Simulation summary

Calculations on lutetium(III) selenide (P-1) with DFT-HSE06 yield a calculated least direct gap of 2.78 eV.
With DFT-HSE06, we obtain for SrTcO3 (Pnma) a calculated least direct gap of 2.72 eV, a density of 6.32 g/cm³ and an energy above competing phases of -56 meV/atom.
With DFT-HSE06, we obtain for Bi6IrO12 (R-3) a calculated least direct gap of 1.57 eV.
Calculations on GeAs (C2/m) with DFT-r2SCAN yield a calculated least direct gap of 1.41 eV. Measurements on it find a band gap of 0.8 eV (monoclinic layered, single crystal, 77 K, scanning tunnelling spectroscopy).
Calculations on CdCsDySe3 (Cmcm) with DFT-HSE06 (remark: 4f levels left out) yield a calculated least direct gap of 3.07 eV and a calculated band gap with spin-orbit coupling of 2.96 eV. As measured, CdCsDySe3 (Cmcm) has a band gap of 2.57 eV (single crystal, (010) face).
Calculations on Nb7NiS16 (P2/m) with DFT-HSE06 yield a calculated least direct gap of 0.32 eV.
Calculations on W2TeSe3 (P-6m2) with DFT-HSE06 yield a calculated least direct gap of 1.18 eV.
With HSE06+D3, we obtain for Cu2SSe2Si (Cmc21) a calculated least direct gap of 2.26 eV, a calculated band gap with spin-orbit coupling of 2.00 eV, a density of 5.05 g/cm³ and an energy above competing phases of 20 meV/atom.
With DFT-HSE06, we obtain for NaO4TiV (Pnma) a calculated least direct gap of 2.19 eV.
With DFT-HSE06, we obtain for hydrogen silsesquioxane (R-3) a calculated least direct gap of 8.23 eV.
With DFT-HSE06, we obtain for As3Si3Tl (P63/m) a calculated least direct gap of 1.25 eV.
With DFT-HSE06, we obtain for AlCa2ClO3 (P4/nmm) a calculated least direct gap of 6.58 eV.
Calculations on PrGaO3 (R-3c) with DFT-HSE06 (remark: 4f levels left out) yield a calculated least direct gap of 5.70 eV.
With r2SCAN+rVV10, we obtain for As2CdMgSe2Sr3 (R3m) a calculated least direct gap of 1.59 eV.
Calculations on F4O4TeZn3 (P2/m) with r2SCAN+rVV10 yield a calculated least direct gap of 1.94 eV.
Calculations on zinc-blende InAs (F-43m) with DFT-HSE06 yield a calculated least direct gap of 0.43 eV. In the lab, it shows a band gap of 0.36 eV.
Calculations on F6InTlZn (Pnma) with DFT-HSE06 yield a calculated least direct gap of 5.71 eV and a calculated band gap with spin-orbit coupling of 5.62 eV.
Calculations on Pt4Br7F9 (P1) with r2SCAN+rVV10 yield a calculated least direct gap of 1.60 eV and a calculated band gap with spin-orbit coupling of 1.51 eV.
With HSE06+D3, we obtain for WBSe2S (R3m) a calculated least direct gap of 2.64 eV, a calculated band gap with spin-orbit coupling of 1.53 eV, a density of 7.66 g/cm³ and an energy above competing phases of 48 meV/atom.
Calculations on ordered In0.25Al0.75Sb (Pmc21) with DFT-HSE06 yield a calculated least direct gap of 1.28 eV.
With DFT-HSE06, we obtain for IrTaO4 (I41md) a calculated least direct gap of 2.52 eV.
Calculations on Ba2NbO6Tl (Fm-3m) with DFT-HSE06 yield a calculated least direct gap of 3.97 eV.
With DFT-HSE06, we obtain for CsCa4Ta4VO16 (P21/c) a calculated least direct gap of 1.44 eV.
With HSEsol, we obtain for CuO4TlY2 (P-3m1) a calculated least direct gap of 1.94 eV, a calculated band gap with spin-orbit coupling of 1.66 eV, a density of 6.76 g/cm³ and an energy above competing phases of 61 meV/atom.